r2SCAN+rVV10 predicts that a nanosheet of CdCl2-type Cl<sub>2</sub>Co (1-layer) has an electron affinity of 5.4 eV.
r2SCAN meta-GGA predicts that a (11-20)-oriented surface of Si<sub>5</sub>Sn [P3m1] (H-passivated thin film, t = 6.0 Å) has a slab thickness between the outermost non-H nuclei of 4.270 angstrom and a minimum pair distance r<sub>min</sub> (H atoms omitted) of 2.342 angstrom.
DFT (PBE) predicts that Pb<sub>4</sub>Pt [Ccce] has a calculated E<sub>g</sub> of 0.0 eV. In experiments on Pb4Pt (P4/nbm), the band gap is 0 eV (a metal, no gap).
DFT (PBEsol) predicts that a neutral fluorine interstitial defect in wurtzite GaN (supercell of 36 atoms) (remark: doubtful) has a total magnetization of the cell of 0.002 μ_B and a maximum local spin moment of 0.000 μ_B.
PET-OMat-S (machine-learned potential) gives a substitutional aluminum impurity at the silicon site (site 6 of 6) in GeSi [P1] (site fraction 1/24) a ΔE<sub>sub</sub> of 0.3 eV.
r2SCAN meta-GGA predicts that a (001)-oriented surface of Si [Ia-3] (H-passivated thin film, t = 10.0 Å) has an excess energy per unit surface area vs. the bulk and free H<sub>2</sub> molecules of 0.029 J m⁻².
HSE06@PBE predicts that a (110)-oriented surface of cubic InP [F-43m] (t<sub>film</sub> = 10.4 Å) has a calculated E<sub>g</sub> of 1.6 eV. Experimentally, bulk InP (cubic (-43m), F-43m) has a band gap of 1.35 eV.
DFT (PBEsol) gives the (11-20) surface of CdHgSeTe [R3m] (4.5 Å film) a ⟨d<sub>NN</sub>⟩ of 2.626 angstrom, a distance between the top and bottom atomic planes of the slab of 2.953 angstrom and a closest atom–atom distance of 2.579 angstrom.
PET-OMat-S (machine-learned potential) predicts that BrC<sub>2</sub>Y<sub>3</sub> [P-3m1] has a volume per atom of 20 A^3/atom.
PBEsol+D3(BJ) gives a sheet of Sb2Te3 [R-3m] (1 layer) a formation energy from the elements of 0.0 eV atom⁻¹.
DFT (PBEsol) predicts that Cu3Au-type PbPt<sub>3</sub> has an electronic density of states near the Fermi level (within about 0.4 eV) of 0.317 states/eV per atom.
DFT (PBE) gives WFeCo2P2 [Pmn21] (remark: doubtful: it includes the strain energy of another functional's geometry) a formation energy from the elements of -0.4 eV atom⁻¹.
DFT (PBEsol) gives a (010)-oriented surface of In<sub>2</sub>N<sub>4</sub>ScY [Cm] (t<sub>film</sub> = 5.0 Å) a surface energy σ of 2.2 J m⁻².
DFT (PBE) gives As<sub>2</sub>CaNi<sub>2</sub> [I4/mmm] a volume per atom of 17 A^3/atom.
r2SCAN meta-GGA gives Cu<sub>2</sub>N<sub>2</sub>Sr [P2/m] a volume per atom of 14 A^3/atom.
DFT (PBE) predicts that Cd<sub>3</sub>O<sub>4</sub>Zn [Pm-3m] has a Voigt–Reuss–Hill shear modulus of 46.47 GPa, an isotropic Young's modulus in the Voigt–Reuss–Hill (VRH) scheme of 124.8 GPa, a ν (Hill average) of 0.343, a speed of sound (longitudinal, polycrystalline) of 5.079 km/s, a shear sound speed (polycrystalline) of 2.481 km/s and a Debye temperature derived from elastic moduli of 354.5 K.
HSE06@PBE predicts that a (001)-oriented surface of GaLiO<sub>2</sub> [P4<sub>1</sub>2<sub>1</sub>2] (t<sub>film</sub> = 6.4 Å) has a calculated lowest direct band-gap energy E<sub>dir</sub> of 4.381 eV. When bulk GaLiO2 (orthorhombic, Pna21) is measured, the band gap is 5.6 eV.
SCAN predicts that HfGeSi4N8 [I-4] has a calculated E<sub>g</sub> of 2.7 eV.
DFT-LDA predicts that a sheet of α-SnSe [Pnma] (4 layers) has an electron affinity of 4.0 eV. Measurements on SnSe (orthorhombic (GeS-type, Pnma)) find an electron affinity of 4.03 eV ((100) face, photoemission plus optical absorption).
PBE+D3(BJ) predicts that LaTe<sub>6</sub>Y [Amm2] has a volume per atom of 30 A^3/atom.
HSE06@PBE gives a (100)-oriented surface of MgO<sub>2</sub>Zn [Pmn2<sub>1</sub>] (t<sub>film</sub> = 9.8 Å) an ionization potential of 7.2 eV.
MACE-MPA-0 (machine-learned potential) predicts that RhCo2 [Immm] has a bulk elastic modulus of 208 GPa.
DFT-LDA gives a substitutional copper impurity at the nickel site (16-fold site) in Ni<sub>5</sub>Zr [F-43m] (site fraction 1/20) a ΔE<sub>sub</sub> of -0.3 eV.
DFT (PBE) gives the (100) surface of MnP-type MoAs [Pnma] (12.1 Å film) an electronic density of states near the Fermi level (within about 0.2 eV) of 0.778 states/eV per atom.
HSE06@PBE predicts that a (11-20)-oriented surface of wurtzite AlSb [P6<sub>3</sub>mc] (t<sub>film</sub> = 6.5 Å) has an ionization potential of 5.4 eV. In the lab, AlSb (F-43m) shows an ionisation energy of 5.2 eV.
DFT (PBE) gives the (110) surface of In [Fm-3m] (6.8 Å film) a work function φ of 3.9 eV. Experiment gives In (I4/mmm) a work function of 4.09 eV (polycrystal, photoelectric effect).
DFT-LDA predicts that a (010)-oriented surface of HfO<sub>4</sub>Sn [Cmmm] (t<sub>film</sub> = 13.6 Å) has an ionization potential of 7.6 eV.
CHGNet 0.3.0 (machine-learned potential) gives the (111) surface of Mo [Im-3m] (10.0 Å film) a surface energy σ of 2.4 J m⁻². As measured, Mo (bcc, Im-3m) has a mean surface energy of 2.2 J/m².
DFT (PBEsol) gives a neutral silicon antisite on the carbon site in C<sub>3</sub>Si<sub>5</sub> [P-43m] (Si-rich case, periodic cell with 32 atoms) a defect formation enthalpy ΔH<sub>f</sub> of 1.0 eV.
DFT (PBE) predicts that K<sub>2</sub>NbO<sub>6</sub>Ta [Imm2] has an average bond length from Ta to its 6 closest atoms of 2.027 angstrom.
DFT (PBE) predicts that a (010)-oriented surface of AlGaO<sub>3</sub> [Cc] (t<sub>film</sub> = 8.4 Å) has an ionization potential of 7.0 eV.
DFT (PBEsol) predicts that W2GeSi3 [Amm2] (remark: doubtful: it includes the strain energy of another functional's geometry) has a formation energy from the elements of -0.3 eV atom⁻¹.